Calculated properties

Q: What does r2SCAN+rVV10 give for GeAs$_{4}$S$_{8}$ (F$\bar{4}$3m) (remark: has imaginary modes; without LO-TO splitting)?
A: The maximum zone-center phonon frequency (no LO-TO splitting) is 375 cm^-1.

Task: estimate the r2SCAN+rVV10 result for InRbS$_{2}$ (I4/mcm) (remark: without LO-TO splitting).
Answer: maximum zone-center phonon frequency (no LO-TO splitting) 340 cm^-1

Q: What does r2SCAN give for Co$_{7}$Mo$_{6}$ mu phase (remark: without LO-TO splitting)?
A: The maximum zone-center phonon frequency (no LO-TO splitting) is 341 cm^-1.

Task: estimate the r2SCAN result for NbYSr$_{2}$O$_{6}$ (Pn$\bar{3}$) (remark: has imaginary modes; without LO-TO splitting).
Answer: maximum zone-center phonon frequency (no LO-TO splitting) 802 cm^-1

Q: What does r2SCAN+rVV10 give for Se2O5 (P21/c) (remark: without LO-TO splitting)?
A: The maximum zone-center phonon frequency (no LO-TO splitting) is 1002 cm^-1.

Q: What does r2SCAN give for SrZr4(PO4)6 (R-3) (remark: without LO-TO splitting)?
A: The maximum zone-center phonon frequency (no LO-TO splitting) is 1214 cm^-1.

Task: estimate the r2SCAN result for V$_{2}$CoS$_{4}$ (C2/m) (remark: without LO-TO splitting).
Answer: maximum zone-center phonon frequency (no LO-TO splitting) 391 cm^-1

Q: What does r2SCAN+U give for K6Co2O5 (P42/mnm) (remark: without LO-TO splitting)?
A: The maximum zone-center phonon frequency (no LO-TO splitting) is 657 cm^-1.

Q: What does r2SCAN+U give for AlGaCoO$_{4}$ (P4$_{1}$) (remark: without LO-TO splitting)?
A: The maximum zone-center phonon frequency (no LO-TO splitting) is 748 cm^-1.

Q: What does r2SCAN give for SrGaO$_{4}$B (Pccn) (remark: without LO-TO splitting)?
A: The maximum zone-center phonon frequency (no LO-TO splitting) is 1372 cm^-1.

Task: estimate the r2SCAN result for ZnBeGe2N4 (I-4) (remark: without LO-TO splitting).
Answer: maximum zone-center phonon frequency (no LO-TO splitting) 765 cm^-1

Task: estimate the r2SCAN result for Al$_{5}$C$_{3}$N (P6$_{3}$/mmc) (remark: without LO-TO splitting).
Answer: maximum zone-center phonon frequency (no LO-TO splitting) 860 cm^-1
In the lab, Al5C3N (P63mc) shows a highest zone-centre phonon of 855 cm⁻¹ (powder, Raman backscattering).

Q: What does r2SCAN give for Ca$_{3}$SrS$_{4}$ (Cmmm) (remark: without LO-TO splitting)?
A: The maximum zone-center phonon frequency (no LO-TO splitting) is 275 cm^-1.

Q: What does r2SCAN give for orthorhombic NaTaO3 (Pnma) (remark: without LO-TO splitting)?
A: The maximum zone-center phonon frequency (no LO-TO splitting) is 949 cm^-1.

Task: estimate the r2SCAN result for ZnLi$_{2}$Cl$_{4}$ (Pnma) (remark: without LO-TO splitting).
Answer: maximum zone-center phonon frequency (no LO-TO splitting) 350 cm^-1
Measurements on ZnLi2Cl4 (Fd-3m) find a highest zone-centre phonon of 291 cm⁻¹ (powder, FT-Raman spectroscopy).

Q: What does r2SCAN+rVV10 give for C$_{4}$H$_{12}$N$_{2}$NiO$_{6}$S$_{2}$ (P2$_{1}$/c) (remark: without LO-TO splitting)?
A: The maximum zone-center phonon frequency (no LO-TO splitting) is 3493 cm^-1.

Q: What does r2SCAN+rVV10 give for GaLa$_{5}$Se$_{8}$ (I$\bar{4}$) (remark: without LO-TO splitting)?
A: The maximum zone-center phonon frequency (no LO-TO splitting) is 174 cm^-1.

Task: estimate the r2SCAN result for Hf$_{3}$Ge (P4$_{2}$/n) (remark: without LO-TO splitting).
Answer: maximum zone-center phonon frequency (no LO-TO splitting) 229 cm^-1

Q: What does r2SCAN give for AlGaZnSe$_{4}$ (I$\bar{4}$) (remark: without LO-TO splitting)?
A: The maximum zone-center phonon frequency (no LO-TO splitting) is 368 cm^-1.

Q: What does r2SCAN+U give for MnCa$_{3}$N$_{3}$ (P6$_{3}$/m) (remark: without LO-TO splitting)?
A: The maximum zone-center phonon frequency (no LO-TO splitting) is 716 cm^-1.

Task: estimate the r2SCAN result for AgNa$_{3}$O$_{2}$ (Ibam) (remark: without LO-TO splitting).
Answer: maximum zone-center phonon frequency (no LO-TO splitting) 484 cm^-1

Q: What does r2SCAN+U give for CoV$_{2}$O$_{10}$P$_{2}$ (P2$_{1}$/c) (remark: without LO-TO splitting)?
A: The maximum zone-center phonon frequency (no LO-TO splitting) is 1144 cm^-1.

Task: estimate the r2SCAN result for Sr$_{3}$P$_{3}$N$_{7}$ (P2/c) (remark: without LO-TO splitting).
Answer: maximum zone-center phonon frequency (no LO-TO splitting) 1104 cm^-1

Q: What does r2SCAN+U give for VMgO$_{2}$ (Fd$\bar{3}$m) (remark: without LO-TO splitting)?
A: The maximum zone-center phonon frequency (no LO-TO splitting) is 575 cm^-1.

Task: estimate the r2SCAN result for Ni$_{3}$Ta$_{2}$Se$_{8}$ (Pbam) (remark: without LO-TO splitting).
Answer: maximum zone-center phonon frequency (no LO-TO splitting) 307 cm^-1

Q: What does r2SCAN give for pyrite FeS$_{2}$ (Pa$\bar{3}$) (remark: without LO-TO splitting)?
A: The maximum zone-center phonon frequency (no LO-TO splitting) is 448 cm^-1.
In experiments on FeS2 (Pa-3), the highest zone-centre phonon is 430 cm⁻¹ (pyrite, cubic, single crystal, 300 K, micro-Raman).

Q: What does r2SCAN give for TiPtBa$_{2}$O$_{6}$ (Fm$\bar{3}$m) (remark: without LO-TO splitting)?
A: The maximum zone-center phonon frequency (no LO-TO splitting) is 746 cm^-1.

Q: What does r2SCAN+rVV10 give for K$_{2}$TeI$_{6}$ (P2$_{1}$/c) (remark: without LO-TO splitting)?
A: The maximum zone-center phonon frequency (no LO-TO splitting) is 157 cm^-1.

Q: What does r2SCAN give for LaC$_{6}$N$_{9}$ (Cmcm) (remark: without LO-TO splitting)?
A: The maximum zone-center phonon frequency (no LO-TO splitting) is 2317 cm^-1.

Q: What does r2SCAN give for Ca3RuO6 (P21/c) (remark: without LO-TO splitting)?
A: The maximum zone-center phonon frequency (no LO-TO splitting) is 723 cm^-1.

Task: estimate the r2SCAN result for Ru$_{2}$NdBa$_{3}$O$_{9}$ (P6$_{3}$/m) (remark: without LO-TO splitting).
Answer: maximum zone-center phonon frequency (no LO-TO splitting) 788 cm^-1

Task: estimate the r2SCAN+U result for MnTi2O5 (C2/c) (remark: without LO-TO splitting).
Answer: maximum zone-center phonon frequency (no LO-TO splitting) 758 cm^-1